First-principles data

tetragonal Ca3Ti2O7 in I4/mmm, (001) facet, outermost layer TiO2, subsurface Ca, from the bulk band edges; r2SCAN meta-GGA; ionization potential: 6.2 eV
monoclinic Ca3WO6 in P21/c; r2SCAN meta-GGA; energy of formation: -3.1 eV per atom [measured: formation enthalpy = -2930 kJ/mol (298 K, thermochemical tables)]